Simulation summary

Sc₂GeTe₄ (C2/m, #12) / Boltzmann equation in r2SCAN+rVV10 / relative coherence contribution to the lattice thermal conductivity at 300 K (BTE, r2SCAN): 14.00 % / κ_L,max/κ_L,min at 300 K (r2SCAN, BTE): 1.30 / lowest directional κ_L at 300 K (r2SCAN, phonon BTE): 1.05 W/(m K) / average phonon broadening relative to mode frequency at 300 K from the BTE with the r2SCAN functional: 4.20 % / average lattice thermal conductivity at 300 K from the Boltzmann transport equation with r2SCAN: 1.17 W/(m K)
ZnBeO₂ (I4̄2d, #122) / Boltzmann equation in r2SCAN / relative coherence contribution to the lattice thermal conductivity at 300 K (BTE, r2SCAN): 1.14 % / κ_L,max/κ_L,min at 300 K (r2SCAN, BTE): 1.20 / lowest directional κ_L at 300 K (r2SCAN, phonon BTE): 23.48 W/(m K) / average frequency-normalised phonon broadening at 300 K at the r2SCAN level: 0.9 % / r2SCAN direction-averaged lattice thermal conductivity κ_L at 300 K: 26.64 W/(m K)
ordered CdTe₀.₅Se₀.₂₅S₀.₂₅ (I4̄2m, #121) / Boltzmann equation in r2SCAN+rVV10 / relative coherence contribution to the lattice thermal conductivity at 300 K (BTE, r2SCAN): 2.98 % / κ_L,max/κ_L,min at 300 K (r2SCAN, BTE): 1.19 / lowest directional κ_L at 300 K (r2SCAN, phonon BTE): 2.93 W/(m K) / average phonon broadening relative to mode frequency at 300 K from the BTE with the r2SCAN functional: 2.79 % / average lattice thermal conductivity at 300 K from the Boltzmann transport equation with r2SCAN: 3.31 W/(m K)
chalcopyrite AgAlS2 (I-42d) / Boltzmann equation in r2SCAN+rVV10 / relative coherence contribution to the lattice thermal conductivity at 300 K (BTE, r2SCAN): 15.36 % / κ_L,max/κ_L,min at 300 K (r2SCAN, BTE): 1.17 / lowest directional κ_L at 300 K (r2SCAN, phonon BTE): 1.00 W/(m K) / average phonon broadening relative to mode frequency at 300 K from the BTE with the r2SCAN functional: 4.19 % / average κ_lat (r2SCAN+vdW, 300 K): 1.11 W/(m K)
NiCr₂S₄ (C2/m, #12) / Boltzmann equation in r2SCAN / relative coherence contribution to the lattice thermal conductivity at 300 K (BTE, r2SCAN): 2.66 % / average phonon broadening relative to mode frequency at 300 K from the BTE with the r2SCAN functional: 1.53 %
orthorhombic LiGaS₂ / Boltzmann equation in r2SCAN / relative coherence contribution to the lattice thermal conductivity at 300 K (BTE, r2SCAN): 1.00 % / κ_L,max/κ_L,min at 300 K (r2SCAN, BTE): 1.26 / lowest directional κ_L at 300 K (r2SCAN, phonon BTE): 10.68 W/(m K) / average phonon broadening relative to mode frequency at 300 K from the BTE with the r2SCAN functional: 0.90 % / r2SCAN direction-averaged lattice thermal conductivity κ_L at 300 K: 11.9 W/(m K) [lab value: thermal conductivity 8.44 W/(m K) (along a, 296.5 K, laser flash)]
zircon-type HfSiO₄ / Boltzmann equation in r2SCAN / relative coherence contribution to the lattice thermal conductivity at 300 K (BTE, r2SCAN): 1.60 % / κ_L,max/κ_L,min at 300 K (r2SCAN, BTE): 1.15 / lowest directional κ_L at 300 K (r2SCAN, phonon BTE): 19.34 W/(m K) / average phonon broadening relative to mode frequency at 300 K from the BTE with the r2SCAN functional: 1.00 % / r2SCAN direction-averaged lattice thermal conductivity κ_L at 300 K: 20.3 W/(m K) [lab value: thermal conductivity 11 W/(m K) (polycrystal, 295 K)]
Ba₂Zn₂Sb₂O (P6₃/mmc, #194) / Boltzmann equation in r2SCAN / relative coherence contribution to the lattice thermal conductivity at 300 K (BTE, r2SCAN): 4.59 % / maximum-to-minimum directional phonon thermal conductivity ratio at 300 K from the r²SCAN functional: 1.37 / lattice thermal conductivity along the least conductive direction at 300 K (r2SCAN): 2.32 W/(m K) / average frequency-normalised phonon broadening at 300 K at the r2SCAN level: 1.7 % / average lattice thermal conductivity at 300 K from the Boltzmann transport equation with r2SCAN: 2.90 W/(m K)
Ba2Y2O5 (Pbam) / Boltzmann equation in r2SCAN / relative coherence contribution to the lattice thermal conductivity at 300 K (BTE, r2SCAN): 15.16 % / κ_L,max/κ_L,min at 300 K (r2SCAN, BTE): 1.14 / lowest directional κ_L at 300 K (r2SCAN, phonon BTE): 2.23 W/(m K) / average phonon broadening relative to mode frequency at 300 K from the BTE with the r2SCAN functional: 3.86 % / r2SCAN direction-averaged lattice thermal conductivity κ_L at 300 K: 2.42 W/(m K)
HfSe₂S (P2₁/m, #11) / Boltzmann equation in r2SCAN+rVV10 / relative coherence contribution to the lattice thermal conductivity at 300 K (BTE, r2SCAN): 7.00 % / average phonon broadening relative to mode frequency at 300 K from the BTE with the r2SCAN functional: 5.70 % / average lattice thermal conductivity at 300 K from the Boltzmann transport equation with r2SCAN: 2.02 W/(m K)
CuCd2AlS4 (I-4) / Boltzmann equation in r2SCAN / relative coherence contribution to the lattice thermal conductivity at 300 K (BTE, r2SCAN): 1.89 % / κ_L,max/κ_L,min at 300 K (r2SCAN, BTE): 1.14 / lowest directional κ_L at 300 K (r2SCAN, phonon BTE): 4.96 W/(m K) / average phonon broadening relative to mode frequency at 300 K from the BTE with the r2SCAN functional: 2.81 % / average lattice thermal conductivity at 300 K from the Boltzmann transport equation with r2SCAN: 5.41 W/(m K)
chalcopyrite BeGeP₂ / Boltzmann equation in r2SCAN+rVV10 / relative coherence contribution to the lattice thermal conductivity at 300 K (BTE, r2SCAN): 0.39 % / κ_L,max/κ_L,min at 300 K (r2SCAN, BTE): 1.05 / lowest directional κ_L at 300 K (r2SCAN, phonon BTE): 65.95 W/(m K) / average phonon broadening relative to mode frequency at 300 K from the BTE with the r2SCAN functional: 0.21 % / average lattice thermal conductivity at 300 K from the Boltzmann transport equation with r2SCAN: 66.97 W/(m K)